When rutile-type WO₂ is calculated with LDA, the average DOS within approximately ±0.2 eV of the Fermi level is 0.295 states/eV per atom.
We ran PET-OMat-S+D3(BJ) (machine-learned potential) on Ga2AsSb [P3m1] (on the lattice of Al2AsSb) and found that its stiffness matrix element C44 is 24.01 GPa, its Poisson's ratio from the Hill-averaged bulk and shear moduli is 0.276, its polycrystalline longitudinal elastic wave velocity vl is 4.245 km s⁻¹, its polycrystalline transverse sound velocity is 2.361 km s⁻¹ and its Debye temperature derived from elastic moduli is 264.6 K.
We ran revPBE on cubic BaZrO₃ (ε_[111] = -1.2%, uniaxial) and found that its mean atomic volume is 15.3 Å^3/atom. Experiment gives unstrained BaZrO3 (Pm-3m) a volume of 14.73 Å³/atom (diffraction).
When a sheet of CaH₂O₂ (under an in-plane biaxial strain of +1.5%) is calculated with r²SCAN, the conduction band minimum below the vacuum level is 0.79 eV.
When MnFePd6 [P4/mmm] is calculated with optB86b-vdW, the heat of formation is -0.14 eV per atom.
We ran PET-OMat-S (machine-learned potential) on Sr₂PbMgNb₂O₉ [P3̄m1, #164] (20 GPa) and found that its mean atomic volume is 12.0 Å^3/atom.
When Ge₆S₅Se [P2/m, #10] is calculated with SevenNet-0 (machine-learned potential) (remark: without LO-TO splitting), the highest optical phonon frequency at Γ is 212 1/cm.
We ran PBEsol on a sheet of Sb₂Te₃ and found that its conduction band minimum below the vacuum level is 4.30 eV.